Simulation summary

Compound; Symmetry; Case; Theory; Volume [Å³ per atom]; experimental value
Zn2STe; P3m1; +2% biaxial strain in the (0001) plane; PET-OMat-S (machine-learned potential); 25.5; -
alpha-lithium oxide; -; -; PBEsol; 8.0; volume = 8.18 Å³/atom (diffraction)
AlB2-type titanium diboride; P6/mmm, No. 191; -; PBEsol; 8.4; volume = 8.59 Å³/atom (diffraction)
NbW3; P4/mmm, No. 123; -; PET-MAD-S 1.6 (machine-learned potential); 16.4; -
2H-tin disulfide; -; under biaxial strain of +1% in the (0001) plane; PBE+D3; 23.6; -
anatase TiO2; I41/amd; at 5 GPa; GFN1-xTB (tight binding); 9.8; TiO2 (I41/amd) at ambient pressure: volume = 11.17 Å³/atom (diffraction)
SrGaSnH; P3m1; -; CHGNet 0.3.0 (machine-learned potential); 22.6; volume = 22.59 Å³/atom (diffraction)
WSiAs; P4/nmm, No. 129; -; r2SCAN+SOC; 15.4; -
L21 NbNi2Al; -; -; LDA; 12.6; -
zinc-blende aluminum antimonide; -; at 0.5 GPa; rSCAN; 29.1; AlSb (F-43m) at ambient pressure: volume = 28.86 Å³/atom (diffraction)
NaLi2Y3S6; C2/m; -; PET-OMAD-S (machine-learned potential); 20.5; -
B2NAs; P-4m2, No. 115; under biaxial strain of +2% in the (001) plane; optB86b-vdW; 9.9; -
ZrTi2C3; P-3m1, No. 164; -; r²SCAN; 11.2; -
GaAl2NP2; P3m1, No. 156; -; PET-OMat-S+D3(BJ) (machine-learned potential); 16.8; -
NaCl-type tin selenide; -; -; PBE; 27.7; volume = 27.27 Å³/atom (diffraction)
rock-salt CaO; Fm-3m; at 8 GPa; LDA; 12.4; CaO (Fm-3m) at ambient pressure: volume = 13.97 Å³/atom (293 K, diffraction)